Calculations on Ba2Zn2Sb2O (P6_3/mmc) with r2SCAN meta-GGA yield a total magnetic moment per atom of 0.00 Bohr magnetons per atom.

With r2SCAN meta-GGA, we obtain for Ta4C3 (C2/m) a total magnetic moment per atom of 0.00 Bohr magnetons per atom.

Calculations on Hf3Ni4Ge4 (Immm) with r2SCAN meta-GGA yield a total magnetic moment per atom of 0.00 Bohr magnetons per atom.

Calculations on K2CuTaSe4 (Fddd) with r2SCAN meta-GGA yield a total magnetic moment per atom of 0.00 Bohr magnetons per atom.

Calculations on Ca(BrO3)2·H2O (P21/c) with r2SCAN meta-GGA yield a total magnetic moment per atom of 0.00 Bohr magnetons per atom.

Calculations on GaSiO3 (P-31m) with DFT (PBEsol) yield a total magnetic moment per atom of 0.00 Bohr magnetons per atom.

Calculations on Ba3Sn2P4 (P2_1/c) with r2SCAN+rVV10 yield a total magnetic moment per atom of 0.00 Bohr magnetons per atom.

With HSE06 hybrid DFT, we obtain for CuCd2InS4 (Cm) a total magnetic moment per atom of 0.00 Bohr magnetons per atom.

Calculations on PdCrTiO6 (P42nm) with r2SCAN meta-GGA (remark: the magnetic order is undecided) yield a total magnetic moment per atom of 0.00 Bohr magnetons per atom.

With r2SCANh, we obtain for CsNaO2 (P6_3/mmc) a total magnetic moment per atom of 0.00 Bohr magnetons per atom.

With r2SCAN+rVV10, we obtain for Ba2ZnS3 (Pnma) a total magnetic moment per atom of 0.00 Bohr magnetons per atom.

Calculations on Tc2N (P63/mmc) with r2SCAN meta-GGA yield a total magnetic moment per atom of 0.00 Bohr magnetons per atom.

Calculations on TaNi5Zn2 (I4/mmm) with r2SCAN meta-GGA yield a total magnetic moment per atom of 0.00 Bohr magnetons per atom.

With r2SCAN+U, we obtain for LiHgVO4 (Cmcm) a total magnetic moment per atom of 0.00 Bohr magnetons per atom.

Calculations on MnPt5P (P4/mmm) with r2SCAN meta-GGA yield a total magnetic moment per atom of 0.67 Bohr magnetons per atom. When it is measured, the saturation moment per atom is 0.6414 μB (layered tetragonal, single crystal, in a saturating field, 2 K, magnetisation).

With r2SCAN meta-GGA, we obtain for AcCdIn (C2/m) a total magnetic moment per atom of 0.00 Bohr magnetons per atom.